First-principles data

Task: estimate the DFT (PBEsol) result for GdLaPd4 in F-43m (+1% biaxial strain in the (001) plane).
Answer: magnetic moment 1.2 μB/atom

Q: What does DFT (PBEsol) give for Br12 Hf1 Pt1 Rb4 in P3̄m1, trigonal?
A: The electron effective mass is 0.84 m_e.

Q: What does LAK give for Ge1 Mg1 N2 in P3m1, trigonal?
A: The volume is 12 Å³/atom.

Task: estimate the SevenNet-0 (machine-learned potential) result for Na2 Nb1 O6 Ta1 in R3, rhombohedral.
Answer: shear modulus (Hill average) 51.33 GPa, Young's modulus (Hill average) 133.4 GPa, elastic constant C11 199.1 GPa, elastic constant C12 70.33 GPa, elastic constant C13 69.13 GPa and elastic constant C33 184.4 GPa

Q: What does r2SCAN meta-GGA give for CsCl-type AuZn (at 12 GPa)?
A: The volume is 15 Å³/atom.
In the lab, AuZn (Pm-3m) at ambient pressure shows a volume of 15.48 Å³/atom (diffraction).

Task: estimate the rev-vdW-DF2 result for Mo1 Te4 W1 in Cm, monoclinic (-1% biaxial strain in the (100) plane).
Answer: longest distance from W to its first shell of neighbours 2.738 Å and strain normal to the (100) plane 0.757 %

Task: estimate the HSE06 hybrid DFT result for a nanosheet of Bi2 Mn1 Te4.
Answer: calculated band gap 1.5 eV

Task: estimate the r2SCAN meta-GGA result for alpha2-Ti₃Al.
Answer: lowest optical phonon at the zone centre (negative if imaginary) 156.6 cm⁻¹

Task: estimate the DFT (PBEsol) result for Cu1 O1 S1 Y1 in R3m, rhombohedral.
Answer: density 5.294 g/cm³, mean distance to the nearest neighbour 2.205 Å, lattice constant a 3.811 Å, lattice constant c 15.00 Å and mean distance from the Y site to its 3 nearest neighbours 2.209 Å

Q: What does r2SCAN meta-GGA give for 6H-SiC in P63mc (started as P63mc)?
A: The calculated smallest direct gap is 3.568 eV.
Measurements on SiC (3C, F-43m) find a smallest direct gap of 6.0 eV (298 K).

Q: What does PET-OMat-S+D3(BJ) (machine-learned potential) give for Cd1 Cl1 S1 in P2₁/m, monoclinic?
A: The shear modulus (Hill average) is 14.39 GPa, the Young's modulus (Hill average) is 39.48 GPa and the Poisson's ratio (Hill average) is 0.371.

Task: estimate the r2SCAN+D3(BJ) result for NaCl-type BaSe (+0.75% biaxial strain in the (001) plane).
Answer: volume 37 Å³/atom
When unstrained BaSe (Fm-3m) is measured, the volume is 35.94 Å³/atom (diffraction).

Q: What does DFT (PBEsol) give for Cu1 Pt1 in C2/m, monoclinic (R-3m order)?
A: The density of states within about 0.4 eV of the Fermi level is 0.483 states/eV per atom, the Drude plasma energy (mean over directions) is 7.018 eV and the resistivity times mean free path, ρλ (mean over directions) is 8.259 10⁻¹⁶ Ω m².

Task: estimate the r2SCAN+D3(BJ) result for CuSn2ZnO4 in P4mm.
Answer: lattice constant a 3.813 Å, lattice constant c 7.792 Å, density 6.309 g/cm³, mean distance to the nearest neighbour 2.034 Å, shortest distance from O to its first shell of neighbours 1.936 Å and longest distance from O to its first shell of neighbours 2.191 Å

Task: estimate the MACE-MPA-0 (machine-learned potential) result for Ca1 O6 Sr1 Zr2 in I4̄2m, tetragonal.
Answer: volume 14 Å³/atom

Task: estimate the DFT (PBE) result for spinel MnCr₂S₄ in Fd3̄m, cubic (remark: not the ground state).
Answer: volume 19 Å³/atom
In experiments on it, the volume is 18.45 Å³/atom (diffraction).

Task: estimate the r2SCAN meta-GGA result for Ag1 Cr2 Cu1 S8 Ti2 in Imm2, orthorhombic.
Answer: longest distance from Ag to its first shell of neighbours 2.415 Å

Task: estimate the mBJ result for Al1 Nb1 O6 Sr2 in P4/mmm, tetragonal (-0.75% uniaxial strain along [100]) (remark: doubtful).
Answer: electron effective mass 0.51 m_e

Q: What does MACE-MPA-0 (machine-learned potential) give for Pd2Ni2SiGe3 in Pm (+2% biaxial strain in the (001) plane)?
A: The volume is 15 Å³/atom.

Q: What does DFT-LDA give for TiNbAlC in P-6m2 (+1.6% biaxial strain in the (0001) plane)?
A: The volume is 14 Å³/atom.

Task: estimate the DFT (PBE) result for Cd2 Ge1 O6 Sn1 in R3, rhombohedral.
Answer: lattice constant a 5.388 Å, lattice constant c 15.19 Å, density 6.681 g/cm³ and mean distance to the nearest neighbour 2.021 Å

Task: estimate the HSE06@PBE result for Mo2 S2 Se1 Te1 in P3m1, trigonal (+3% biaxial strain in the (0001) plane, other dimensions held).
Answer: calculated smallest direct gap 1.500 eV

Task: estimate the DFT (PBE) result for Cu3 Mn1 Ni4 in I4/mmm, tetragonal.
Answer: density of states within about 0.2 eV of the Fermi level 0.942 states/eV per atom, spin polarisation near the Fermi level -26.61 % and largest spin moment on one atom 3.329 μB

Q: What does PET-MAD-S 1.6 (machine-learned potential) give for Cu1 I1 Li2 S3 Te1 in Cm, monoclinic?
A: The bulk modulus is 29 GPa.